Computed values

WMo3SeS5Te2 (space group Pm) was studied in PBE+D3(BJ), where its orientationally averaged effective hole mass (harmonic average) equals 2.405 m₀ and its WMo₃Se₆Te₂–WMo₃S₆Te₂ mixing energy (Pm endmembers as reference) equals -6.483 meV per atom.
When SnO2 (rutile, P42/mnm) is measured, the formation enthalpy is -138.8 kcal/mol. Within r2SCAN meta-GGA, columbite-type tin(IV) oxide (remark: doubtful: it includes the strain energy of another functional's geometry) is found to have an enthalpy of formation of -1.85 eV/atom.
ordered SiZr₀.₅Ti₀.₅O₄ (space group Pmm2) was studied in DFT (PBE), where its enthalpy of formation equals -2.90 eV/atom.
Within DFT-LDA, a neutral C-on-Ge antisite in Si2CGe (space group R3m) (28-atom cell, from the pure elements) (remark: doubtful: it includes the strain energy of another functional's geometry) is found to have a formation energy E_f of -0.35 eV.
Experimentally, Fe (bcc, Im-3m) has a mean surface energy of 2.1 J/m². Within AM05, the (001) face of bcc elemental iron (slab thickness = 8.4 Å) (remark: doubtful: it includes the strain energy of another functional's geometry) is found to have a specific surface energy of 3.24 J/m².
Within PBE+D3(BJ), neutral interstitial Al in ordered AlSe₀.₅S₀.₅ (space group R3m) (28-atom host supercell) is found to have a total magnetic moment per cell of 1.001 Bohr magnetons and a maximum site-projected spin moment of 0.020 Bohr magnetons.
Experiment gives ZnSe (F-43m) a band gap of 2.71 eV (298 K). zinc monoselenide (ZnSe) was studied in PBE0@PBE, where its calculated largest energy gap near the Fermi level equals 3.110 eV and its calculated energy of the lowest unoccupied state relative to the highest occupied state equals 3.110 eV.
W₄Ta₃Mo (space group Pm) was studied in PET-OMat-S (machine-learned potential), where its enthalpy of formation equals 0.07 eV/atom.
Sn substituting for Sb in iron diantimonide (FeSb₂) (space group Pnnm) (6.25% Sn doping) was studied in DFT (PBEsol), where its density of states within about 0.4 eV of the Fermi energy equals 0.775 states/eV per atom.
The (010) face of ordered Sc₀.₆In₀.₂Al₀.₂N (space group Imm2) (slab thickness = 4.5 Å) was studied in PET-OMat-S (machine-learned potential), where its specific surface energy equals 0.91 J/m².
Within revPBE, Ga substituting for Sn in wurtzite tin monocarbide (-0.75% biaxial strain in the (0001) plane, 1/18 doping) is found to have a calculated largest energy gap near the Fermi level of 0.866 eV and a calculated energy of the lowest unoccupied state relative to the highest occupied state of 0.000 eV.
ordered Mg₀.₅Zn₀.₅Se (space group R3m) was studied in PET-OMAD-S (machine-learned potential), where its lowest zone-center optical phonon frequency (negative if imaginary) equals 49.36 1/cm.
The (001) face of Ti₂NbN₃ (space group I4/mmm) (slab thickness = 6.4 Å) was studied in r2SCAN+rVV10 (remark: doubtful: it includes the strain energy of another functional's geometry), where its specific surface energy equals 1.84 J/m².
Within revPBE, Sb substituting for Sn in a sheet of ZrSn2S6 (1 in 6) (remark: doubtful) is found to have a total magnetic moment per cell of 0.490 Bohr magnetons and a maximum site-projected spin moment of 0.040 Bohr magnetons.
Ga substituting for Ge (site 2 of 4) in ordered Ge₀.₂₅Si₀.₇₅ (space group R3m) (1 in every 12 substituted) was studied in DFT (PBE) (remark: doubtful: it includes the strain energy of another functional's geometry), where its ΔE_sub equals 0.44 eV.
Within PET-OMat-S (machine-learned potential), TaMoN₂ (space group P-3m1) is found to have a modulus of rigidity (Hill average) of 205.1 GPa, a Hill-averaged Young's modulus of 512.7 GPa, an elastic constant C11 of 523.4 GPa, an elastic constant C12 of 214.4 GPa, an elastic constant C13 of 226.8 GPa and an elastic constant C33 of 724.4 GPa.
Within DFT-LDA, a substitutional Cd atom (site 2 of 2) in 4H hexagonal metallic silver (1 in every 36 substituted) is found to have a density of states within about 0.4 eV of the Fermi energy of 0.265 states/eV per atom.
Within DFT (PBEsol), the (100) face of Li₂Ag₅ (space group C2/m) (slab thickness = 4.9 Å) is found to have an E_vac − E_F of 3.78 eV.
Within DFT (PBEsol), the (11-20) face of Al₂CS (space group R3m) (slab thickness = 6.9 Å) is found to have a conduction band minimum below the vacuum level of 3.82 eV.
In experiments on bulk Mg2Ge (Fm-3m), the band gap is 0.53 eV (300 K, indirect). The (111) face of antifluorite dimagnesium germanide (space group Fm-3m) (slab thickness = 3.7 Å) was studied in rSCAN, where its calculated band gap E_g equals 0.98 eV.
P substituting for Se in KNaSe (space group F-43m) (1 in every 8 substituted) was studied in r2SCAN meta-GGA, where its length of lattice vector a equals 7.302 Å, its average distance from the impurity site to the 8 nearest atoms equals 3.173 Å and its change in cell volume per atom equals 0.296 %.
Within PBE+D3(BJ), a neutral Se vacancy (next to 3 Ga) in ordered In₀.₅Ga₀.₅S₀.₅Se₀.₅ (space group P3m1) (32-atom host supercell) is found to have a mean radial shift ⟨Δr⟩ of the defect's first neighbours (negative if inward) of -0.134 Å and a largest atomic shift in the host crystal of 0.369 Å.
Within DFT (PBEsol), a neutral In vacancy (site 2 of 2) in In₂AlSb₃ (space group P3m1) (24-atom host supercell) is found to have a calculated energy of the lowest unoccupied state relative to the highest occupied state of 0.000 eV.
Within DFT (PBE), the (11-20) face of ordered Cd₀.₅Hg₀.₅S (space group R3m) (slab thickness = 4.2 Å) is found to have a conduction band minimum below the vacuum level of 4.19 eV.
Within DFT-LDA, a two-dimensional (2D) nanosheet of MoSSe (space group Cm) (2L) (remark: doubtful) is found to have an ionization potential of 5.51 eV.
Within DFT (PBEsol), HgMgZn2S2Se2 (space group Ima2) is found to have an orientationally averaged effective hole mass (harmonic average) of 0.269 m₀ and a HgZn₃S₂Se₂–HgMg₃S₂Se₂ mixing energy (Amm2 endmembers as reference) of 7.789 meV per atom.
In experiments on GeS (orthorhombic layered, Pnma), the ionisation energy is 5.74 eV (XPS). Within PBE0@PBE, a two-dimensional (2D) nanosheet of alpha-germanium(II) sulfide (2L) is found to have an ionization potential of 5.60 eV.
Within AM05, the (001) surface of Rh3Te4 (space group C2/m) (11.8 Å film) is found to have a density of states within about 0.2 eV of the Fermi energy of 0.731 states/eV per atom.
Experiment gives the (100) surface of Ga2O3 (C2/m) an electron affinity of 4 eV (single crystal, (100) face, photoemission spectroscopy). The (100) face of β-gallium sesquioxide (slab thickness = 11.9 Å) was studied in PBEsol+D3(BJ), where its conduction band minimum below the vacuum level equals 4.93 eV.
SnSi₅Ge₆ (space group P3m1) was studied in GFN1-xTB (tight binding), where its elastic constant C33 equals 136.1 GPa, its elastic constant C44 equals 30.06 GPa, its polycrystalline Poisson's ratio ν (Hill average) equals 0.296 and its empirically predicted hardness H_V equals 5.122 GPa.
Within DFT (PBEsol), the (001) face of baddeleyite-type titanium(IV) oxide (space group P2₁/c) (slab thickness = 7.4 Å) is found to have a mean nearest-neighbor separation of 1.826 Å, a z_max − z_min of the slab's atomic positions of 6.789 Å and a minimum nearest-neighbour distance of 1.780 Å.
Within DFT (PBE), the (110) surface of HfSiO4 (space group I41/amd) (9.4 Å film) is found to have a conduction band minimum below the vacuum level of 3.50 eV.